DFT results

r2SCAN run on Ga4N3As (P3m1, #156) finished: calculated energy band gap = 0.00 eV
PBE run on TaSbO5 (Cmcm, #63) finished: calculated energy band gap = 0.79 eV
revPBE run on ordered Sb0.5PAs0.5Ga (Imm2, #44) finished: calculated energy band gap = 0.00 eV
LDA+U run on CaZnO2 (R-3m, #166) finished: calculated energy band gap = 2.61 eV
GW (G₀W₀@PBE) run on CaTiO3 (P4mm, #99), lattice fixed to that of PbTiO3 finished: calculated energy band gap = 4.19 eV [expt.: unstrained CaTiO3 (orthorhombic, Pnma): band gap 3.6 eV]
LDA run on LaB6 (Pm-3m, #221), lattice fixed to that of CaB6 finished: calculated energy band gap = 0.00 eV
HSE06@PBE run on RbAlO2 (Fd-3m, #227), biaxially strained by +1.6% in the (001) plane finished: calculated energy band gap = 5.02 eV
HSE06@PBE run on SiO2 (P6222, #180) finished: calculated energy band gap = 7.45 eV [expt.: SiO2 (phase not stated): band gap 9.0 eV (indirect)]
PBE run on thortveitite-type In2Si2O7, lattice fixed to that of In2Ge2O7 finished: calculated energy band gap = 1.93 eV
r2SCAN+D3(BJ) run on AlBN2 (Pmm2), at 4.5 GPa finished: calculated energy band gap = 3.07 eV
PW91 run on ordered In0.5Ga0.5AlSe3 (Pm, #6), sheared by +1.5% between the [001] and [010] axes finished: calculated energy band gap = 0.87 eV
PBE run on Cu2PbNP (P4/mmm), at 4 GPa finished: calculated energy band gap = 0.00 eV
r2SCAN run on ZnO (P4/mmm, #123) (remark: doubtful: the gap is so narrow that the bands may be crossed or inverted) finished: calculated energy band gap = 0.11 eV [expt.: ZnO (phase not stated): band gap 3.37 eV (bulk literature value)]
PBE run on Ag (Fm-3m), -2% uniaxial strain along [001] finished: calculated energy band gap = 0.00 eV [expt.: unstrained Ag (Fm-3m): band gap 0 eV (a metal, no gap)]
HSE06@PBE run on rhombohedral LiNbO3 (R3c, #161), -1.2% strain applied along the [0001] axis finished: calculated energy band gap = 5.45 eV [expt.: unstrained LiNbO3 (R3c): optical gap 3.68 eV (direct, stoichiometric composition)]
HSE06@PBE run on Y2HfGeO7 (Cm, #8) finished: calculated energy band gap = 6.07 eV
GW (G₀W₀@PBE) run on LaTaO4 (P-4m2, #115) finished: calculated energy band gap = 3.13 eV
revPBE run on Zn2SSe (P3m1), +1.5% biaxial strain in the (0001) plane finished: calculated energy band gap = 1.82 eV
LDA run on Ba2BiNbO6 (I4/m, #87) finished: calculated energy band gap = 2.24 eV [expt.: Ba2BiNbO6 (double perovskite, R-3): band gap 2.8 eV (film, 300 K, UV-vis-NIR absorption)]
rSCAN run on LuInTa2O8 (P2), -1.5% biaxial strain in the (001) plane finished: calculated energy band gap = 4.21 eV
PBE0 run on wurtzite InAs (remark: doubtful: the run may have ended in a false, metastable or unconverged electronic or spin state) finished: calculated energy band gap = 0.00 eV [expt.: InAs (wurtzite, P63mc): band gap 0.48 eV (nanostructure, 10 K, polarized photocurrent spectroscopy)]
PBE0 run on ordered PbTe0.5S0.5 (P-4m2, #115) finished: calculated energy band gap = 1.28 eV
LDA run on Al2B3N2P3 (Cm, #8), uniaxial ε_[010] = +3%, ε⊥ = 0 finished: calculated energy band gap = 0.00 eV
LDA run on RbZn4As3 (P4/mmm, #123), biaxially strained by -1.5% in the (001) plane finished: calculated energy band gap = 0.00 eV [expt.: unstrained RbZn4As3 (P4/mmm): band gap 0.58 eV (polycrystal, Arrhenius fit of intrinsic resistivity above 595 K)]